Simulation summary

Sc5Ga3 (P63/mcm) was studied in PBE, where its volume equals 21.2 Å³/atom.
In experiments on MoI2 (Cmce), the volume is 34.64 Å³/atom (diffraction). Within PET-OMat (a learned potential that was trained on PBE), at its own relaxed structure and not DFT's, MoI2 (Cmce) is found to have a volume of 40.5 Å³/atom.